Calculated properties

At the r2SCAN+rVV10 level, Ge2InSbTe5 in R3m, no. 160 (at the lattice parameters of Ge2BiSbTe5) (remark: doubtful) shows a density of states within about 0.2 eV of the Fermi energy of 0.207 states/eV per atom. At the GGA-PBEsol level, TaCoW2 in F-43m, no. 216 (remark: not the ground state) shows a Debye temperature from elastic constants of 324.3 K. At the GGA-PBE level, B1 sodium bromide shows an E_form of -1.66 eV atom⁻¹. Measurements on NaBr (Fm-3m) find a formation enthalpy of -361 kJ/mol (compiled standard enthalpy). At the PBE+D3(BJ) level, ice VIII (water) in I4_1/amd, no. 141 ((001) biaxial strain, ε∥ = +1%, ε⊥ = 0) shows an elastic strain energy of -0.127 meV atom⁻¹ and a mean biaxial stress (tension positive) of 0.594 GPa. According to GGA-PBE, Ti2PtPdSi2 in Pmn2_1, no. 31 (-1.2% uniaxial deformation along [001]) has an elastic strain energy of 1.850 meV atom⁻¹ and a tension-positive uniaxial stress of -3.247 GPa. At the r²SCAN level, La2LuAlO6 in C2/m (-2.4% uniaxial strain along [010]) shows a conduction-band effective mass of 1.14 m0. According to GFN1-xTB (tight binding), Co4GeSi3 in R3, no. 146 (+1.5% uniaxial deformation along [0001]) (remark: without LO-TO splitting) has a highest-frequency Γ mode without LO–TO splitting of 411 1/cm. According to rVV10, a free-standing 2D crystal of GeSb2S2Te2 (remark: doubtful) has an ionisation energy of 6.36 eV. At the GGA-PBE level, KMnP2S7 in C2 shows a calculated energy gap of 0.00 eV. According to WC, bismuth ferrite (BiFeO3) in R3c, no. 161 (biaxially strained by +2% in the (10-10) plane) has a magnetization M of 0.59 Bohr magnetons per atom. As measured, BiFeO3 (perovskite) has a saturation moment per atom of 0.01 μB (in a saturating field, 5 K, weak ferromagnetism of canted antiferromagnet, epitaxial film, SQUID magnetometry). According to HSE06, Sn3Pb3Si2 in P3m1 (+2% uniaxial strain along [1-100], other dimensions held) (remark: doubtful: it includes the strain energy of another functional's geometry) has an elastic strain energy of 2.454 meV atom⁻¹. According to WC, ScInAl2Se6 in R3, no. 146 (remark: doubtful: it includes the strain energy of another functional's geometry) has an E_form of -0.94 eV atom⁻¹. At the GGA-PBEsol level, Sr4Fe4O11 in Cmmm, no. 65 (-1% uniaxial deformation along [001]) shows a calculated energy gap of 0.00 eV. At the SevenNet-l3i5 (machine-learned potential) level, Ti4CP in I-4m2 (remark: without LO-TO splitting) shows a highest-frequency Γ mode without LO–TO splitting of 629 1/cm. At the GGA-PBEsol level, B3NPAs in P3m1, no. 156 shows a shear modulus (VRH average) of 108.5 GPa, an E_VRH of 271.6 GPa, a C11 of 293.4 GPa, a C12 of 155.8 GPa and a C13 of 63.88 GPa. According to revPBE, Ge3Si in P-4m2, no. 115 has a shear modulus (VRH average) of 51.33 GPa, an E_VRH of 120.9 GPa, a C11 of 130.7 GPa, a C12 of 16.65 GPa, a C13 of 39.13 GPa and a C33 of 112.1 GPa. At the Stillinger-Weber (force field) level, Hg4SSeTe2 in R3m, no. 160 shows a minimum optical phonon frequency ω_min at the Γ point (imaginary modes negative) of 28.39 1/cm. According to r²SCAN, MgPbS2 in P4/mmm, no. 123 (remark: doubtful: the gap is so narrow that the bands may be crossed or inverted) has a calculated Eg (direct) of 0.417 eV. According to LDA, In2AlN3 in Immm, no. 71 has a mh* (harmonic average over directions) of 0.507 m0. According to PBEsol+SOC, a sheet of BaBi2Te4 has an ionisation energy of 5.51 eV. According to GGA-PBE, MgCd2ZnTe4 in I-4, no. 82 has a compression modulus of 37 GPa. At the MACE-MPA-0 (machine-learned potential) level, TaVO5 in P2/m, no. 10 shows a volume per atom of 12.0 A^3/atom. When TaVO5 (Pnma) is measured, the volume is 16.19 Å³/atom (diffraction). At the GGA-PBEsol level, CuAu2Sb2 in I4/mmm, no. 139 shows a density of states within about 0.2 eV of the Fermi energy of 0.477 states/eV per atom. At the GGA-PBEsol level, CdHgPBr in Pmm2, no. 25 shows a unit-cell parameter a of 4.433 angstrom, a lattice parameter b of 4.455 angstrom, a c-axis lattice parameter of 5.908 angstrom, a density ρ of 6.033 g/cm3, a mean nearest-neighbour (NN) spacing of 2.532 angstrom and a shortest bond length from Br to its first coordination sphere of 2.785 angstrom.